Nb6Si2O11 (space group P-3m1, trigonal) by r²SCAN => mean atomic volume 11.4 Å³ per atom
potassium tetrafluoroborate (space group P-43m, cubic) by HSE => mean atomic volume 16.4 Å³ per atom [lab value: KBF4 (Pnma): volume 13.97 Å³/atom (diffraction)]
CsRbSr2F6 (space group R32) by r²SCAN => mean atomic volume 20.9 Å³ per atom
CsMgSb (space group P4/nmm, tetragonal) by GGA-PBE => mean atomic volume 37.6 Å³ per atom
quaternary Heusler VFeCoAl (space group F-43m, cubic) by r²SCAN => mean atomic volume 11.8 Å³ per atom
Sr2AlOsO6 (space group Cmmm, orthorhombic) by r²SCAN => mean atomic volume 11.6 Å³ per atom
Ni2OF2 (space group P-3m1) by r²SCAN+rVV10 => mean atomic volume 10.2 Å³ per atom
CsTlF3 (space group Fm-3m, cubic) by r²SCAN => mean atomic volume 21.9 Å³ per atom
Zr3Rh2IrBi3 (space group Imm2, orthorhombic) by r²SCAN+D4 => mean atomic volume 21.9 Å³ per atom
Na2LiScO2(N3)2 (space group Cm, monoclinic) by r²SCANh => mean atomic volume 11.8 Å³ per atom
Na4IrO5 (space group P-1, triclinic) by r²SCAN => mean atomic volume 11.8 Å³ per atom
Ag3SbCl6 (space group C2/m) by r²SCAN => mean atomic volume 26.0 Å³ per atom
L12 TiRh3 by r²SCAN => mean atomic volume 13.9 Å³ per atom [lab value: volume 13.96 Å³/atom (diffraction)]
Li4PrZnSb3 (space group R3m, rhombohedral) by r²SCAN+rVV10 => mean atomic volume 22.2 Å³ per atom
BaBeSi2Te6 (space group P1, triclinic) by HSEsol => mean atomic volume 30.7 Å³ per atom
CrVBO7 (space group P1, triclinic) by r²SCAN+U => mean atomic volume 14.6 Å³ per atom